With r2SCAN0, we obtain for rhombohedral CsGeI₃ (geometry optimized at the r²SCAN+rVV10 level) a calculated Eg^dir of 1.66 eV. Measurements on CsGeI3 (R3m) find a band gap of 1.63 eV.
With DFT-PBE, we obtain for CsSc(SeO₃)₂ in Pnma, no. 62 a unit-cell edge length a of 18.102 Å, a cell parameter along the b axis of 5.683 Å and a unit-cell parameter c of 7.200 Å. Experimentally, CsSc(SeO3)2 (Pnma) has a = 17.48, b = 5.604, c = 6.992 Å (298 K, diffraction, on the paper's own axes).
With HSE06+D3, we obtain for gamma-Ge₃N₄ in Fd3̄m, no. 227 an average volume per atom of 9.6 Å³ per atom.
With optB88-vdW, we obtain for BaCrO4 in Pnma an enthalpy of formation of -2.69 eV per atom. In the lab, BaCrO4 (Pnma) shows a formation enthalpy of -1446 kJ/mol (298 K).
Calculations on double perovskite Sr₂InNbO₆ in P2₁/c, no. 14 with revPBE+D3 yield a static relative permittivity of 26.6. Experimentally, Sr2InNbO6 (phase not stated) has a static permittivity of 26 (ceramic, microwave frequency).
With DFT-PBE, we obtain for beta-AgI a unit-cell edge length a of 4.684 Å and a unit-cell parameter c of 7.659 Å. When it is measured, a = 4.596, c = 7.5 Å (iodargyrite, zincite type, 298 K, X-ray diffraction).
Calculations on KB₃O₅ in P2₁/c, no. 14 with optB86b-vdW yield an enthalpy of formation of -2.53 eV per atom. Experimentally, K2B6O10 (phase not stated) has a formation enthalpy of -1107.4 kcal/mol (polycrystal, 298 K, solution calorimetry).
With r2SCANh, we obtain for tremolite Ca₂Mg₅Si₈O₂₂(OH)₂ a unit-cell edge length a of 9.830 Å, a cell parameter along the b axis of 17.996 Å, a unit-cell parameter c of 5.268 Å and a β angle of 104.70 degrees.
With optB86b-vdW, we obtain for α-WB in I41/amd a bulk elastic modulus of 350 GPa. Experiment gives it a bulk modulus of 381 GPa (powder, radial X-ray diffraction in a diamond anvil cell to 36 GPa).
With DFT-r2SCAN, we obtain for RbSb in P2₁2₁2₁, no. 19 an enthalpy of formation of -0.57 eV per atom. Measurements on it find a formation enthalpy of -100 kJ/mol (298.15 K, National Bureau of Standards selected value).
Calculations on millerite (NiS) with MS2 yield a unit-cell edge length a of 9.678 Å and a unit-cell parameter c of 3.159 Å. In experiments on it, a = 9.612 Å (millerite).
Calculations on MoSi2-type Hf₂Cu in I4/mmm, no. 139 with LAK yield an enthalpy of formation of -0.13 eV per atom.
With BLYP, we obtain for CaI₂ in P3̄m1, no. 164 (remark: it relaxed far from the starting structure) an average volume per atom of 74.3 Å³ per atom.
Calculations on EuIn2As2 in P63/mmc with revPBE yield a Eu spin magnetic moment ms of 6.82 Bohr magnetons.
With DFT (LDA), we obtain for YGa in Cmcm an enthalpy of formation of -0.71 eV per atom. When YGa (Cmcm) is measured, the formation enthalpy is -140 kJ/mol (powder, high-temperature direct synthesis calorimetry).
With rev-vdW-DF2, we obtain for Pb in Fm-3m an average volume per atom of 31.2 Å³ per atom. Measurements on it find a volume of 30.32 Å³/atom (diffraction).
With r2SCAN0, we obtain for CuP₂ in P2₁/c, no. 14 a unit-cell edge length a of 5.783 Å, a cell parameter along the b axis of 4.795 Å, a unit-cell parameter c of 7.515 Å and a β angle of 112.47 degrees. Measurements on CuP2 (P21/c) find a = 5.8, b = 4.806, c = 7.526 Å (X-ray diffraction, on the paper's own axes).
Calculations on EuMg₂Sb₂ in P3̄m1, no. 164 with r2SCANh yield a Eu spin magnetic moment ms of 6.96 Bohr magnetons.
With revPBE, we obtain for CsCu₂I₃ in Cmcm, no. 63 a calculated Eg^dir of 1.88 eV.
Calculations on ZrMo₂ Laves phase with PET-OMat (a learned potential that was trained on PBE), at its own relaxed structure and not DFT's yield an average volume per atom of 18.4 Å³ per atom. As measured, it has a volume of 18.36 Å³/atom (diffraction).
With HSEsol, we obtain for galena (PbS) in Fm-3m a static relative permittivity of 218.0. When it is measured, the static permittivity is 170.
With r2SCANh, we obtain for CoP₂ in P2₁/c, no. 14 an average volume per atom of 12.8 Å³ per atom.
Calculations on C-type Dy₂O₃ with SCAN yield an enthalpy of formation of -3.91 eV per atom. In experiments on Dy2O3 (Ia-3), the formation enthalpy is -1865 kJ/mol (C-type (bcc), 298.15 K).
Calculations on Cs2ZnGe3Te8 in P212121 with B3LYP (remark: it relaxed far from the starting structure) yield a calculated Eg^dir of 1.78 eV. In the lab, it shows a band gap of 1.07 eV (orthorhombic).
With DFT-HSE06, we obtain for rock-salt EuS a calculated Eg^dir of 1.00 eV.
With RPBE, we obtain for InSb₂Se₄Br in C2/m, no. 12 (remark: it relaxed far from the starting structure) an average volume per atom of 42.0 Å³ per atom. In the lab, InSb2Se4Br (C2/m) shows a volume of 27.35 Å³/atom (293 K, diffraction).
Calculations on rhombohedral Sb in R-3m with r2SCAN0 yield an elastic stiffness c33 of 26.6 GPa, an elastic stiffness c44 of 32.3 GPa and an elastic stiffness c66 of 35.4 GPa. In experiments on it, the C33 is 42.7 GPa (trigonal, single crystal, 298 K, adiabatic), the C44 is 39.5 GPa (295 K, quoted from Pace et al.) and the C66 is 34.2 GPa (single crystal, 298 K).
With PBEsol with its own U and V, we obtain for Ta₃N₅ in Cmcm, no. 63 (r²SCAN-relaxed geometry) a calculated band-gap energy of 1.91 eV.
Calculations on ordered In₀.₅Al₀.₅P in I4̄2d, no. 122 with MS2 yield a unit-cell edge length a of 5.683 Å and a unit-cell parameter c of 11.304 Å.
With rev-vdW-DF2, we obtain for β-GaS a calculated Eg^dir of 1.49 eV. When it is measured, the smallest direct gap is 3.05 eV (hexagonal).
Calculations on SrAl₂O₄ in P2₁, no. 4 (r²SCAN-relaxed geometry) with HSE06 with spin-orbit coupling yield a calculated band-gap energy of 5.95 eV. Measurements on it find an optical gap of 6.5 eV (onset of fundamental absorption in VUV spectra).
Calculations on C15 NbCr₂ with DFT-HSE06 yield a Nb spin magnetic moment ms of 0.03 Bohr magnetons and a Cr spin magnetic moment ms of 0.11 Bohr magnetons.